How well do first-principles methods describe C4H6O3 (P21/c)?

Volume. Calculations give 7.99 Å³/atom with r2SCAN+rVV10. Experiment gives 8.87 Å³/atom (200 K, diffraction) and 8.72 Å³/atom (110 K, diffraction).